First-principles data

- B4C (Cm): PBE+D3 atomic volume 7 Å3/atom
- C40 Si<sub>2</sub>Ta (P6<sub>4</sub>22, no. 181): BLYP atomic volume 15 Å3/atom [lab value: volume 14.47 Å³/atom (diffraction)]
- epsilon-FeSi (P2<sub>1</sub>3, no. 198): vdW-DF2 atomic volume 12 Å3/atom
- HoRh2 (Fd-3m): vdW-DF3-opt2 atomic volume 17 Å3/atom [lab value: volume 17.06 Å³/atom (diffraction)]
- otavite (CdCO3) (R-3c): r2SCAN, at 300 K with vibrations atomic volume 12 Å3/atom [lab value: volume 11.39 Å³/atom (diffraction)]
- auricupride (AuCu<sub>3</sub>): DFT (r2SCAN) atomic volume 13 Å3/atom [lab value: volume 13.08 Å³/atom (diffraction)]
- BFe<sub>2</sub>O<sub>12</sub>P<sub>3</sub> (P6<sub>3</sub>/m, no. 176): hybrid DFT (HSE06) atomic volume 12 Å3/atom [lab value: volume 11.52 Å³/atom (293 K, diffraction)]
- HoNiSb (F-43m): revPBE atomic volume 22 Å3/atom [lab value: volume 20.74 Å³/atom (diffraction)]